| Crystal | Symmetry | Method | Volume [Å³/atom] | expt. |
|---|---|---|---|---|
| BrOSc | Pmmn | r2SCAN+rVV10 | 20.1 | volume 20.36 Å³/atom (293 K, diffraction) |
| BaCsSb | P4/nmm | DFT-r2SCAN | 53.4 | - |